When 3R-CuAlO2 is calculated with DFT (r2SCAN), the r2SCAN-calculated ε_inf is 5.23. As measured, CuAlO2 (R-3m) has an electronic permittivity of 5.1 (single crystal, in the basal plane, fit to refractive-index dispersion from interference fringes).

We ran DFT (r2SCAN) on Ag2Si2O5 (space group Pc) and found that its r2SCAN-calculated ε_inf is 3.16.

When RbGeBr3 (space group P21/m, #11) is calculated with DFT (r2SCAN), the r2SCAN-calculated ε_inf is 3.40.

When RbAs4O6I (space group P6/mmm) is calculated with DFT (r2SCAN), the r2SCAN-calculated ε_inf is 4.08.